Simulation summary

Task: estimate the PBE result for Co (I-43m, no. 217).
Answer: mean density of states in a window of roughly ±0.4 eV centred on EF 1.071 states/eV per atom, degree of spin polarisation around EF -71.41 % and maximum atom-resolved spin moment 1.864 Bohr magnetons
Measurements on Co (phase not stated) find an ordered moment of 1.71 μB (for Co, net of 3d and 4s parts, neutron diffraction).

Q: What does GFN1-xTB (tight binding) give for Nb2W2S7Se (Pm, no. 6) (-2.4% [100] uniaxial strain) (remark: doubtful: this method may have relaxed the cell to another structure than the given one)?
A: The mean density of states in a window of roughly ±0.4 eV centred on EF is 0.524 states/eV per atom, the energy difference ΔE with respect to the unstrained lattice is 4.009 meV per atom and the uniaxial stress (tension positive) is -3.494 GPa.

Task: estimate the PBEsol result for Ti2Nb3CrN6 (P3m1, no. 156).
Answer: mean density of states in a window of roughly ±0.4 eV centred on EF 0.430 states/eV per atom, degree of spin polarisation around EF -0.08 % and maximum atom-resolved spin moment 2.096 Bohr magnetons

Task: estimate the r2SCAN+SOC result for HfTaSi2 (Pmm2) (at 2.5 GPa).
Answer: mean density of states in a window of roughly ±0.4 eV centred on EF 0.423 states/eV per atom

Q: What does PBEsol give for Pb3ZrNb2O9 (Cm, no. 8)?
A: The mean density of states in a window of roughly ±0.4 eV centred on EF is 0.304 states/eV per atom.

Task: estimate the RPBE result for Hf2Mo5N7 (C2/m, no. 12).
Answer: mean density of states in a window of roughly ±0.4 eV centred on EF 0.486 states/eV per atom

Q: What does PBE give for Ni5Cu3Al4 (P3m1, no. 156) (at a pressure of 10 GPa)?
A: The mean density of states in a window of roughly ±0.4 eV centred on EF is 0.464 states/eV per atom.

Task: estimate the PBE result for hexagonal Mn5Si3 (P63/mcm, no. 193).
Answer: mean density of states in a window of roughly ±0.4 eV centred on EF 0.920 states/eV per atom, degree of spin polarisation around EF -0.29 % and maximum atom-resolved spin moment 2.765 Bohr magnetons
In the lab, Mn5Si3 (P63/mcm) shows an ordered moment of 2.3 μB (for Mn, the largest of the sites' moments).